Simulation summary

Cd3Zn2STe4 (space group R3m) by PET-OMAD-S+D3(BJ) (machine-learned potential) → Hill-averaged shear modulus GH 15.71 GPa, polycrystalline Young's modulus (Hill) 42.74 GPa, elastic stiffness constant C11 75.26 GPa, elastic stiffness constant C12 37.90 GPa, elastic stiffness constant C13 36.65 GPa, elastic stiffness constant C33 86.09 GPa
Rh2PtNiAl4 (space group R-3m, No. 166), applied [1-100]–[0001] shear of +3% by HSEsol → average DOS within approximately ±0.2 eV of the Fermi level 0.320 states/eV per atom, E_strain -4.042 meV per atom, shear stress σs -1.917 GPa
Bi2O2S (space group Pnnm, No. 58), uniaxially strained by +1% along [001] by PBEsol → volume per atom 17.5 Å³/atom
ZrIr2As2 (space group I4/mmm, No. 139) by PBEsol → average DOS within approximately ±0.2 eV of the Fermi level 0.456 states/eV per atom
ZnGeO3 (space group Amm2, No. 38), uniaxially strained by +1.6% along [010] by r2SCAN+D3(BJ)-ATM → εs 6.6
Rb2V2Br5Cl (space group Amm2, No. 38) by MACE-MPA-0 (machine-learned potential) (remark: not the ground state) → volume per atom 31.8 Å³/atom
In4NPAs2 (space group R3m), -2% uniaxial strain along [1-100] by r2SCAN → average DOS within approximately ±0.2 eV of the Fermi level 0.077 states/eV per atom, E_strain 2.197 meV per atom, applied uniaxial stress (σ > 0 for tension) -1.470 GPa
Ti2Pt (space group I4/mmm, No. 139) by EAM (force field) → lowest zone-center optical phonon frequency (negative if imaginary) 156.7 cm-1
rhombohedral double perovskite La2MnNiO6 by HISS → calculated energy band gap 3.60 eV [measured: La2MnNiO6 (P21/c): optical gap = 1.42 eV (assuming direct allowed transitions, at an unstated temperature, from a Tauc plot of absorption, on a polycrystal)]
Cs2PdF3Cl (space group Amm2, No. 38) by r2SCAN+D3(BJ)-ATM → lowest zone-center optical phonon frequency (negative if imaginary) 55.93 cm-1, one-third of the trace of the high-frequency dielectric tensor 2.495, zero-frequency electronic refractive index (directional average) 1.580
V4In2CO (space group P-3m1, No. 164) by HISS → average DOS within approximately ±0.2 eV of the Fermi level 0.446 states/eV per atom
Li2YAlO4 (space group I-42m, No. 121) by TASK → direction-averaged hole mass mh (harmonic mean) 2.209 m₀
Ni2AgAl3 (space group P2/m, No. 10) by r2SCAN → average DOS within approximately ±0.4 eV of the Fermi level 0.307 states/eV per atom, highest Gamma-point phonon wavenumber of the calculated cell 350.9 cm-1
Mn3Ga2Al (space group Cmmm), +3% shear strain between [010] and [001] by PET-OMat-S (machine-learned potential) → lowest zone-center optical phonon frequency (negative if imaginary) 147.7 cm-1
wurtzite AlAs, pressure: 3 GPa by LDA → calculated lowest direct band-gap energy E_dir 1.857 eV [measured: AlAs (F-43m) at ambient pressure: smallest direct gap = 3.13 eV (Γ point)]
PbGeTe4 (space group I422, No. 97) by MACE-MPA-0 (machine-learned potential) → lowest zone-center optical phonon frequency (negative if imaginary) -98.73 cm-1